DFT results

Crystal  Symmetry  Case  observed  Theory  Remark  Result
Ba3PbO4  Cmmm  -  -  MACE-MPA-0 (machine-learned potential)  -  bulk modulus B0 71 GPa
Mg3CdIr4Rh4Al4  P-43m  -  -  SOGGA  -  theoretical Eg 0.0 eV
RuCuCo2Al4  I4/mmm  -  -  hybrid DFT (HSE06)  -  V/N 12 Å³/atom
C28H16N2  C2/c  at 1.5 GPa  -  rVV10  -  theoretical Eg 1.4 eV
C6H5I2N  P212121  -  -  rVV10  doubtful  electron effective mass m* 2.01 m0
Nb2Sn2S7Se  P3m1  -  -  rVV10  doubtful: it includes the strain energy of another functional's geometry  formation energy -0.6 eV/atom
Sc2O3 (scandium sesquioxide)  P63/mmc  -  Sc2O3 (Ia-3): volume 11.80 Å³/atom (diffraction)  DFT-PBEsol  -  V/N 12 Å³/atom
CuCoPtPd  Pmmm  -  -  EAM (force field)  -  softest optical mode frequency at q = 0 (negative if unstable) 122.4 cm^-1
beta-O  R-3m  -1% biaxial strain in the (0001) plane  -  SevenNet-0+D3(BJ) (machine-learned potential)  doubtful: it relaxed to a cell whose proportions differ from the given one's by over 8%  strain energy per atom 0.340 meV per atom; mean in-plane normal stress in the tension-positive convention -0.282 GPa
MnFe4Pd2Ni  P4/mmm  -1.2% uniaxial strain along [100]  -  MGGAC  -  magnetization M 2.1 μB per atom
Rb2KAs  P63/mmc  -  -  WC  doubtful: it includes the strain energy of another functional's geometry  formation energy -0.4 eV/atom
ordered BBr1.5I1.5  P-6  at 1 GPa  -  HSE06+D3  -  V/N 34 Å³/atom